First-principles data

| Formula | Space group | System | experimental value | Functional | Result |
|---|---|---|---|---|---|
| sodium cadmium sulfide (Na2Cd4S5) | No. 156 | - | - | r2SCANh | calculated band-gap energy 2.10 eV |
| L21 Co2GaHf | - | - | saturation moment per atom 0.15 μB | DFT-r2SCAN | maximum local magnetic moment 1.21 μ_B; magnetisation μ_0M 0.00 T; Fermi-level spin polarization magnitude 0.0 %; ferromagnetic stabilization energy relative to the lowest competing magnetic order -54 meV per magnetic atom |
| zircon-type calcium chromate | - | - | - | DFT-PBE | calculated band-gap energy 2.29 eV |
| Na2CN2 (disodium cyanamide) | No. 12 | - | - | DFT-HSE06 | E_f -0.45 eV per atom |
| silver indium iodide (AgInI2) | No. 140 | - | - | r2SCAN+rVV10 | average volume per atom 32.5 Å^3/atom |
| europium titanium nitride (EuTiN2) | No. 227 | - | - | DFT-r2SCAN | shear modulus 122 GPa; Young's modulus E 302 GPa |
| lithium silver oxide (LiAgO2) | No. 98 | - | - | DFT-r2SCAN | E_f -0.86 eV per atom |
| manganese cobalt boride (Mn3CoB4) | No. 6 | - | - | DFT-PBE | E_f -0.43 eV per atom |
| zirconium rhodium antimonide (Zr6RhSb2) | No. 189 | - | - | DFT-r2SCAN | crystallographic density D_x 7.57 g/cm3; energy above the convex hull of competing phases -38 meV/atom; crystal binding energy relative to isolated atoms 5.70 eV per atom; Fermi-level density of states 0.62 per eV per atom |
| zirconium nickel boride (ZrNi4B) | No. 191 | - | - | DFT-r2SCAN | average volume per atom 11.5 Å^3/atom |
| BeBr2Li2Te | No. 160 | - | - | DFT-r2SCAN | magnetization M 0.00 μB/atom |
| copper nickel sulfide (CuNiS6) | No. 10 | - | - | r2SCAN+rVV10 | Fermi-level spin polarization magnitude 15 % |
| intermetallic MnRuAl | No. 65 | - | - | DFT-r2SCAN | min. plasma freq. over all directions 2.59 eV; intraband plasma frequency maximised over crystal directions 4.05 eV; root-mean-square Fermi speed ⟨v_F²⟩^(1/2) 3.42 10⁵ m/s; ρ_0λ 19.2 10⁻¹⁶ Ω m²; ρ_0λ along the optimal transport axis 12.1 10⁻¹⁶ Ω m²; resistivity–mean free path product along the least favorable axis 27.0 10⁻¹⁶ Ω m² |
| Na6Si2O7 (sodium pyrosilicate) | No. 5 | - | - | DFT-r2SCAN | crystallographic density D_x 2.67 g/cm3; energy above the convex hull of competing phases 62 meV/atom; crystal binding energy relative to isolated atoms 4.71 eV per atom |
| lithium tin nitride (LiSnN) | No. 186 | start: r²SCAN | - | G0W0 from r2SCAN | G0W0-corrected r2SCAN minimum direct band gap 2.58 eV; difference between the direct and fundamental band gaps (G0W0 from r2SCAN) 0.84 eV |
| potassium cerium fluoride (K2CeF6) | No. 164 | - | - | DFT-HSE06 | calculated band-gap energy 5.38 eV |